First-principles data

In experiments on unstrained Si (4-layer polytype, P63/mmc), the highest zone-centre phonon is 516 cm⁻¹ (powder, Raman at room temperature). hexagonal diamond Si (P63/mmc) (+4.5% biaxial strain in the (0001) plane, other dimensions held) was studied in EDIP (force field) (remark: without LO-TO splitting), where its top optical phonon equals 627 cm⁻¹.
GaAl2B3N6 (P3m1) was studied in SevenNet-l3i5 (machine-learned potential), where its volume equals 8.5 Å³ per atom.
Within DFT (PBEsol), Na<sub>3</sub>AgS<sub>2</sub> (Ibam, #72) is found to have a longest distance from S to its first shell of neighbours of 2.357 Å.
Within DFT-LDA, MoVN<sub>2</sub> (P4/mmm, #123) (2.5 GPa) is found to have a volume of 9.1 Å³ per atom.
Within PET-OMat-S (machine-learned potential), Fe<sub>3</sub>Co<sub>2</sub>Ni (P-3m1, #164) ((0001) biaxial strain, ε = +2.25%) is found to have a volume of 11.8 Å³ per atom.
Within DFT (PBEsol), a 2D sheet of WO<sub>2</sub> is found to have a mean distance to the nearest neighbour of 2.040 Å, a height between the outermost atoms of 2.466 Å, a lattice constant a of 2.815 Å and a mean distance from the O site to its 3 nearest neighbours of 2.040 Å.
Pt<sub>4</sub>SSe<sub>4</sub>Te<sub>3</sub> (Cm, #8) (+3.6% biaxial strain parallel to (001), zero out-of-plane strain) was studied in vdW-DF-cx, where its calculated band gap equals 0.00 eV.
YTiAl<sub>2</sub>O<sub>6</sub> (I-42m, #121) was studied in DFT (PBE) (remark: doubtful), where its mean distance from the Ti site to its 4 nearest neighbours equals 2.131 Å.
Within DFT (PBE), Pb<sub>2</sub>SbBr (P3m1, #156) ((0001) biaxial strain, ε = -0.75%) is found to have a hole mass (harmonic mean over directions) of 1.060 m_e, an energy relative to the unstrained cell of 0.459 meV/atom and a mean in-plane stress, positive in tension of -0.237 GPa.
Within PBE+U, Eu<sub>2</sub>Pd<sub>7</sub>P<sub>4</sub> (Pmn2<sub>1</sub>, #31) is found to have a largest spin moment on one atom of 6.710 μB.
Cu<sub>2</sub>MgSi<sub>2</sub>O<sub>6</sub> (R-3, #148) was studied in DFT (PBE), where its volume equals 12.2 Å³ per atom.
Within DFT (PBE), NaLiAl<sub>2</sub>O<sub>4</sub> (Pc, #7) is found to have a shortest distance from Al to its first shell of neighbours of 1.749 Å and a longest distance from Al to its first shell of neighbours of 1.807 Å.
Within DFT (PBE), PbAl2TiO6 (P4/mmm) (at 10 GPa) (remark: doubtful) is found to have a mean electron mass of 1.14 electron masses.
NbWGe<sub>2</sub>Si<sub>2</sub> (Amm2, #38) was studied in r2SCAN meta-GGA, where its density of states within about 0.2 eV of the Fermi level equals 0.252 states/eV per atom.
Measurements on unstrained BeO (P63mc) find a band gap of 10.4 eV. alpha-BeO ((0001) biaxial strain, ε = +1.2%) was studied in HSE06 hybrid DFT, where its calculated band gap equals 9.08 eV.
Within PBE+U, BeGd3CrS7 (P63) is found to have a volume of 20.5 Å³ per atom.
Experimentally, WS2 (P63/mmc) has a smallest direct gap of 1.97 eV (roughly, as the A exciton's energy, at an unstated temperature, by spectroscopic ellipsometry, on exfoliated multilayer flakes). Within optB88-vdW, 2H-WS<sub>2</sub> (P6<sub>3</sub>/mmc, #194) is found to have a calculated smallest direct gap of 1.741 eV.
Within DFT (PBEsol), Ba<sub>2</sub>SnTiO<sub>6</sub> (Fm-3m, #225) is found to have a calculated band gap of 2.98 eV.
Within r2SCAN meta-GGA, SrCaRu2O6 (Imm2) (+1.5% uniaxial strain along [100]) is found to have a density of states within about 0.2 eV of the Fermi level of 0.282 states/eV per atom, a spin polarisation near the Fermi level of -99.89 %, a largest spin moment on one atom of 1.438 μB, an energy relative to the unstrained cell of 1.533 meV/atom and a uniaxial stress, positive in tension of 3.004 GPa.
PbTaAsO<sub>6</sub> (P312, #149) was studied in MACE-MPA-0 (machine-learned potential), where its volume equals 14.3 Å³ per atom.
CdSn3S4 (R-3m) (+3% uniaxial strain along [0001]) was studied in AM05 (remark: doubtful: the gap is so narrow that the bands may be crossed or inverted), where its calculated smallest direct gap equals 0.196 eV.
MoSiC2 (P3m1) was studied in DFT (PBEsol), where its mean Fermi velocity equals 3.786 10⁵ m/s.
Within Stillinger-Weber (force field), ordered Cd<sub>0.5</sub>Hg<sub>0.5</sub>Se (P-4m2, #115) ((001) biaxial strain, ε = -1%) is found to have a volume of 27.6 Å³ per atom.
Within PET-OMAD-S (machine-learned potential), ordered Sn<sub>0.5</sub>Ge<sub>2.5</sub>N<sub>4</sub> (Pm, #6) (remark: without LO-TO splitting) is found to have a top optical phonon of 901 cm⁻¹.